crystal	space group	case	experimental value	theory	remark	result
Sc₆InAl₅	C2/m, #12	Si incorporated on the Al sublattice (SiAl) (site 3 of 3), 1 in every 10 substituted	-	PBEsol	-	DOS within ~0.4 eV of E_F 0.639 states/eV per atom
HfTaSnSe₆	Cm, #8	neutral Se monovacancy (VSe) (next to 2 Hf and 1 Ta), 27-atom supercell	-	rVV10	-	DOS within ~0.4 eV of E_F 0.250 states/eV per atom
TaCo₂	Fd3̄m, #227	-	volume 12.59 Å³/atom (diffraction)	PBEsol	-	cell volume per atom 12.2 A^3/atom
Hf₄Ir₃Cu	I4/mmm, #139	Mn incorporated on the Ir sublattice (MnIr) (8-fold site), 1 in every 12 substituted	-	PBEsol	-	DOS within ~0.4 eV of E_F 0.590 states/eV per atom
Na₂TeI₆	R3̄, #148	-	-	r²SCAN+D3(BJ)	doubtful	conduction-band effective mass 1.77 m_0
Ni3Bi2Se2	I213	neutral Ni-on-Se antisite, 28-atom cell, from the pure elements	-	r2SCAN	-	formation enthalpy 2.63 eV
Pd₈Te₇Cl	Cm, #8	near pair	-	r2SCAN	-	DOS within ~0.4 eV of E_F 0.504 states/eV per atom
Rb₃AuBr₂	Immm, #71	-	-	DD-r²SCANH	-	calculated electronic band gap 5.20 eV
MgPb₃Sn₂S₆	P3m1, #156	Ge incorporated on the Pb sublattice (GePb) (site 1 of 3), 1 in every 9 substituted	-	PBEsol	-	substitutional energy 0.66 eV
Fr₂HCl	R3̄m, #166	neutral interstitial Fr (Frᵢ), relative to the pure elements, supercell of 28 atoms	-	r²SCAN+D3(BJ)-ATM	doubtful: it includes the strain energy of another functional's geometry	formation enthalpy 2.17 eV
SrAu₂Ga₂	Cmme, #67	Ge incorporated on the Ga sublattice (GeGa) (5-fold site), 1 in every 12 substituted	-	r²SCAN+D3(BJ)-ATM	-	DOS within ~0.4 eV of E_F 0.392 states/eV per atom
MoCoGa	F4̄3m, #216	Ir incorporated on the Co sublattice (IrCo), 1 in every 8 substituted	-	r2SCAN	-	substitutional energy -0.38 eV
(001)-oriented Na₄UO₅ surface	I4/m, #87	4.6 Å thin film	-	PBEsol+U	-	electron affinity χ 1.42 eV
MgYCu₂	Fm3̄m, #225	-	-	SevenNet-l3i5 (machine-learned potential)	-	bulk modulus 72 GPa
Rb5Co2O4	P-1	Fe substituting for Co (3-fold site), 1 in 8	-	HSE06	doubtful: it includes the strain energy of another functional's geometry	substitutional energy -0.27 eV
Mo₆AgSe₈	R3̄, #148	neutral Se monovacancy (VSe) (next to 1 Ag and 3 Mo), relative to the pure elements, supercell of 30 atoms	-	PBEsol	-	formation enthalpy 2.23 eV
TiS₂I₂	-	Cl incorporated on the S sublattice (ClS) (site 1 of 2) in a sheet, 1 in every 12 substituted	-	r²SCAN+D3(BJ)	doubtful: it includes the strain energy of another functional's geometry	substitutional energy 0.25 eV
(101̄0)-oriented Y₂RhGa₃ surface	P6₃/mmc, #194	9.4 Å thin film	-	vdW-DF2	-	calculated electronic band gap 0.00 eV
(110)-oriented Sr₂ZnPAs surface	Cmc2₁, #36	4.1 Å thin film	-	r2SCAN	-	surface formation energy 0.71 J/m²
BaAgSi	Immm, #71	neutral Si on the Ag site (SiAg), relative to the pure elements, supercell of 24 atoms	-	TM	doubtful: it includes the strain energy of another functional's geometry	formation enthalpy -0.67 eV
NbSnSe4	C2/m	sheet, 2 layers	-	LDA	-	DOS within ~0.2 eV of E_F 0.457 states/eV per atom
BaAuGe2	Cmcm	-	-	TASK	-	DOS within ~0.2 eV of E_F 0.348 states/eV per atom
Mg3Sc2Au2Zn	P-4m2	Hg substituting for Zn, 1 in 4	-	HSE06	-	substitutional energy -0.19 eV
HfZr2TaN4	P3m1	neutral Ta vacancy, 32-atom cell, from the pure elements	-	optB88-vdW	doubtful: it includes the strain energy of another functional's geometry	formation enthalpy 2.66 eV
B2 TiRu	Pm3̄m, #221	Si incorporated on the Ti sublattice (SiTi), 1 in every 16 substituted	-	PBEsol	-	substitutional energy -0.38 eV
MnFe2Ga	Fm-3m	(110) surface, 6.0 Å film	-	r2SCAN	not the ground state; doubtful	work function Φ 4.72 eV
(100)-oriented GaAl₄PSb₄ surface	Imm2, #44	8.5 Å thin film	-	HSE06	-	surface formation energy 0.61 J/m²
Ba₈Sb₃AsH₄	I4mm, #107	-	-	PET-MAD-S 1.6 (machine-learned potential)	-	shear modulus (VRH average) 20.14 GPa; E_Hill 49.87 GPa; highest Γ-point phonon frequency of the simulation cell 882.5 1/cm; mixing enthalpy with respect to P4/nmm Ba₂SbH and P4/nmm Ba₂AsH 5.369 meV/atom; Poisson's ratio (Voigt–Reuss–Hill average) 0.238; speed of sound (longitudinal, polycrystalline) 3.386 km s⁻¹
(110)-oriented Rh₅Ni surface	P4/mmm, #123	3.8 Å thin film	-	r2SCAN	-	DOS within ~0.2 eV of E_F 2.168 states/eV per atom
(112̄0)-oriented Ba₂MgSn₆ surface	P3̄m1, #164	10.4 Å thin film	-	PBEsol	-	DOS within ~0.2 eV of E_F 0.468 states/eV per atom
GeTiTe₃	R3̄, #148	2D sheet, thickness 1 layer	-	r²SCAN+D3(BJ)	doubtful	work function Φ 4.80 eV
Mg₇CdSi₄	P4̄3m, #215	-	-	PET-OMAD-S (machine-learned potential)	-	shear modulus (VRH average) 38.11 GPa; E_Hill 92.34 GPa; highest Γ-point phonon frequency of the simulation cell 310.9 1/cm; mixing enthalpy with respect to Fm3̄m Mg₂Si and Fm3̄m Cd₂Si -6.691 meV/atom; Poisson's ratio (Voigt–Reuss–Hill average) 0.211; speed of sound (longitudinal, polycrystalline) 6.331 km s⁻¹